Within PW91, HfNW in P3m1, no. 156 is found to have an atomic volume of 13.8 Å^3/atom. Within GGA-PBE, cubic CdTe (+2.4% biaxial strain in the (001) plane) is found to have an atomic volume of 36.9 Å^3/atom. Experiment gives unstrained CdTe (F-43m) a volume of 34.01 Å³/atom (diffraction). Within GGA-PBE, cubic TeZn (at 3 GPa) is found to have an atomic volume of 28.2 Å^3/atom. As measured, TeZn (F-43m) at ambient pressure has a volume of 28.22 Å³/atom (diffraction). Al2GaN3 in I-4m2, no. 119 was studied in LDA, where its atomic volume equals 10.5 Å^3/atom.